compound  space group  case  functional  remark  result  experiment
HfO₈Ti₂W  C222  biaxially strained by +2% in the (001) plane  DFT (PBEsol)  -  maximum first-shell Ti–neighbour separation r_max 2.040 angstrom; lattice strain perpendicular to the (001) planes -2.491 %  -
CaCdCl4  -  sheet, +3% uniaxial strain in its plane, at right angles to a shortest lattice vector  DFT (PBE)  -  in-plane transverse strain -0.756 %  -
As₂LuPZn₃  P6̄m2  uniaxial strain ε = -0.5% along [0001]  rev-vdW-DF2  -  average volume per atom 25.4 Å³ per atom  -
CrHO₂  I4/m  -  r2SCAN+rVV10  doubtful: it includes the strain energy of another functional's geometry  ΔH_f -1.87 eV per atom  Cr2O3(H2O) (phase not stated): formation enthalpy -360 kcal/mol (298 K)
C₃Si₂Sn  P3m1  -  HSE06@PBE  -  theoretical energy band gap 1.27 eV  -
B32 InLi  -  -  MACE-MPA-0 (machine-learned potential)  -  ΔH_f -0.27 eV per atom  -
GaMnNiSn  F4̄3m  -  DFT (PBE)  -  average volume per atom 16.2 Å³ per atom  -
Co₃O₆PdPt₂  C2/m  -  DFT (PBEsol)  -  distance from platinum to the closest atom in its first coordination shell 1.983 angstrom; maximum first-shell Pt–neighbour separation r_max 1.983 angstrom  -
diiron trioxide  R3̄c  biaxially strained by -3% in the (0001) plane  rigid-ion Morse (force field)  -  average volume per atom 9.2 Å³ per atom  unstrained Fe2O3 (R-3c): volume 10.09 Å³/atom (diffraction)
AlAs₂Ga₂Sb  I4̄m2  -  DFT (PBEsol)  -  density ρ 4.931 g cm⁻³; average nearest-neighbor distance 2.499 angstrom; a-axis lattice constant 4.124 angstrom; lattice constant c 17.35 angstrom; average distance from the Sb site to its 4 nearest neighbors 2.599 angstrom  -
baddeleyite (zirconium(IV) oxide)  -  pressurized to 12 GPa  PET-MAD-S 1.6+D3(BJ) (machine-learned potential)  -  average volume per atom 10.8 Å³ per atom  ZrO2 (P21/c) at ambient pressure: volume 11.70 Å³/atom (diffraction)
ordered ZnS₀.₅Se₀.₅  P3m1  biaxially strained by +1.5% in the (0001) plane  DFT-LDA  -  a-axis lattice constant 3.897 angstrom; lattice constant c 6.258 angstrom; density ρ 4.879 g cm⁻³; average nearest-neighbor distance 2.341 angstrom; distance from sulfur to the closest atom in its first coordination shell 2.304 angstrom; maximum first-shell S–neighbour separation r_max 2.351 angstrom  -
Al₅V₂  P4/mbm  uniaxial strain ε = +1% along [100]  DFT (PBEsol)  -  average DOS within approximately ±0.4 eV of the Fermi level 0.607 states/eV per atom; E_strain 1.074 meV atom⁻¹; uniaxial stress (tension positive) 2.139 GPa  -
Hf₂Se₃Te₃Zr  P3m1  biaxially strained by -0.5% in the (0001) plane  PBE+D3(BJ)  -  lattice strain perpendicular to the (0001) planes 0.197 %  -
ordered Mg₀.₅Cd₀.₅S₀.₅Se₀.₅  R3m  uniaxial strain ε = -1.2% along [0001]  DFT (PBEsol)  without LO-TO splitting  highest optical phonon frequency at Γ 342 1/cm  -
Co₂Ru  I4/mcm  -  MACE-MPA-0 (machine-learned potential)  -  ΔH_f 0.53 eV per atom  -
B₅GaN₃P₃  P6̄m2  pressurized to 1 GPa  rev-vdW-DF2  -  hole effective mass (harmonic mean over directions) 0.192 mₑ  -
C₂SiTi  P3m1  -  DFT-LDA  -  theoretical energy band gap 1.07 eV  -
WC-type NbN  P-6m2  -  DFT (PBE)  -  average DOS within approximately ±0.2 eV of the Fermi level 0.112 states/eV per atom  -
AuNa₂NbO₄  P6̄m2  -  DFT (PBE)  -  ΔH_f -1.50 eV per atom  -
ordered PbZr₀.₅Ti₀.₅O₃  P4/mmm  -  HSEsol  -  theoretical energy band gap 2.80 eV  -
O₉Pb₃Ti₂Zr  Pm  -  DFT (PBEsol)  -  theoretical energy band gap 2.03 eV  -
ordered ZrSi₀.₅Ge₀.₅  C2/m  -  WC  -  average DOS within approximately ±0.2 eV of the Fermi level 0.441 states/eV per atom; mean Fermi velocity ⟨v_F⟩ 3.780 10⁵ m/s  -
AgCo  Pmm2  using the CoCu cell parameters  DFT (PBE)  -  average DOS within approximately ±0.2 eV of the Fermi level 0.973 states/eV per atom; near-E_F spin polarization -71.56 %; largest atomic spin magnetic moment 1.466 μB  -